Calculated properties

compound  space group  case  measured  functional  remark  result
beta-CuCNS  R3m, rhombohedral  substitutional rhenium on the copper site (Re_Cu), 1 in 8  undoped CuCNS (beta, hexagonal (rhombohedral), R3m): band gap 3.6 eV (powder, UV-visible absorption)  r²SCAN  doubtful  computed maximum bandgap in the neighbourhood of the Fermi energy 0.853 eV
Rb2Mn3Se4  Ibam, orthorhombic  neutral missing manganese atom (V_Mn) (site 1 of 2), 36-atom cell  -  r2SCAN+rVV10  not the ground state  computed maximum bandgap in the neighbourhood of the Fermi energy 1.157 eV; computed highest occupied to lowest unoccupied eigenvalue gap 0.000 eV